Calculated properties

RbKSe2O8F2 (P1, no. 1), biaxially strained by -3% in the (010) plane, cell otherwise fixed
functional: HSEsol
calculated minimum vertical band gap: 5.161 eV

LiNaRb4B2P4 (Cm, no. 8)
functional: GGA-PBEsol
average electron effective mass: 0.62 m₀

Cr2SrKRbO8 (R3m, no. 160), (0001) biaxial strain, ε = +3%
functional: GGA-PBEsol
remark: doubtful
reciprocal of the direction-averaged inverse hole effective mass: 3.125 m₀

PbCuDy (F-43m, no. 216)
functional: r2SCAN meta-GGA
magnetization M: 1.62 Bohr magnetons per atom

Ga3InAlN5 (R3m)
functional: revTPSS
mean atomic volume: 9.9 A^3/atom

Al5RuSc (P4/mmm, no. 123)
functional: LAK
remark: doubtful: it includes the strain energy of another functional's geometry
formation energy per atom: -0.55 eV atom⁻¹

AgHfSi2 (P4/nmm, no. 129)
functional: HSE06 hybrid DFT
bulk modulus B0: 129 GPa

CoGd6Te2 (P-62m, no. 189)
functional: HSE06 hybrid DFT
remark: doubtful
calculated electronic band gap: 0.00 eV

Mn2Al (I4/mmm), +1% biaxial strain in the (110) plane
functional: r2SCAN meta-GGA
average DOS within approximately ±0.2 eV of the Fermi level: 0.930 states/eV per atom
average Fermi velocity: 2.215 10⁵ m/s
E_strained − E_unstrained: 3.197 meV per atom
mean in-plane normal stress in the tension-positive convention: 4.387 GPa

Sn3MoSe8 (P3m1, no. 156), lattice parameters set to MoSn3S8 values
functional: HSE06 hybrid DFT
remark: doubtful
average DOS within approximately ±0.4 eV of the Fermi level: 0.124 states/eV per atom

ZrAl4GeS10 (Amm2, no. 38)
functional: GGA-PBEsol
reciprocal of the direction-averaged inverse hole effective mass: 0.514 m₀

Ga5AlN3As3 (P3m1), -2.4% biaxial strain in the (0001) plane
functional: HSE06 hybrid DFT
calculated electronic band gap: 0.00 eV

GaMgSiN3 (Cc, no. 9)
functional: PBE0
calculated minimum vertical band gap: 5.824 eV

Fe3As2O8 (P-1, no. 2)
functional: r2SCAN meta-GGA
magnetization M: 0.92 Bohr magnetons per atom

Ba4FeRe2O12 (C2/m)
functional: PBE+U
formation energy per atom: -2.69 eV atom⁻¹

MnCo (Pnma, no. 62)
functional: MACE-MPA-0 (machine-learned potential)
G_VRH: 84.51 GPa
Hill Young's modulus EH: 209.2 GPa
νH: 0.238
aggregate compressional wave velocity VP: 5.247 km s⁻¹
transverse wave speed cT in a polycrystalline solid: 3.077 km s⁻¹
Debye temperature from elastic wave velocities: 462.5 K

Sn4C2TeSe (P-6m2), at 9 GPa
functional: HISS
calculated electronic band gap: 0.00 eV

KScHf2O6 (P4/mmm), at 6 GPa
functional: r2SCAN meta-GGA
mean atomic volume: 12.7 A^3/atom

HgCdBeSe3 (P3m1, no. 156)
functional: PET-OMat-S (machine-learned potential)
mean atomic volume: 25.8 A^3/atom

C16H4F6P2O2 (P-1, no. 2)
functional: GGA-PBEsol
remark: doubtful
reciprocal of the direction-averaged inverse hole effective mass: 2.487 m₀

Al3Zn2NiY3 (P-62m, no. 189), +1% [0001] uniaxial strain
functional: HSE06 hybrid DFT
average DOS within approximately ±0.2 eV of the Fermi level: 0.399 states/eV per atom

TiCaP2O8 (C2/m, no. 12), (100) biaxial strain, ε = +1.2%
functional: HSE06 hybrid DFT
calculated electronic band gap: 4.07 eV

rammelsbergite (nickel diarsenide), (001) biaxial strain, ε = +1.5%
functional: PET-OMat-S (machine-learned potential)
mean atomic volume: 16.7 A^3/atom
measured: unstrained NiAs2 (Pnnm): volume = 16.29 Å³/atom (diffraction)

C5H12N2S (P21/c)
functional: HSEsol
calculated electronic band gap: 5.02 eV